pyrochlore Lu2Mn2O7: theory against experiment

Net moment
- calculated, PBE+U: 0.545 μB/atom
- calculated, r2SCAN: 0.545 μB/atom
- calculated, HSE06: 0.545 μB/atom
- calculated, r2SCAN+U: 0.545 μB/atom
- calculated, HSE03: 0.545 μB/atom
- calculated, r2SCAN+rVV10: 0.545 μB/atom
- calculated, PBEsol: 0.545 μB/atom
- measured: 0.4727 μB (saturation moment per atom, powder, 5 K, magnetization versus field)

Curie-Weiss temperature
- calculated, r2SCAN+U: 95 K
- measured: 59.9 K (by magnetic susceptibility, on a powder)

Lattice constant a
- calculated, PBE+U: 9.883 Å
- calculated, PBEsol: 9.759 Å
- measured: 9.815 Å (powder)
- measured: 9.814 Å
- measured: 9.827 Å

Highest zone-center phonon (calculated without LO-TO splitting)
- calculated, r2SCAN+U: 728 cm⁻¹
- measured: 598 cm⁻¹ (powder, Raman)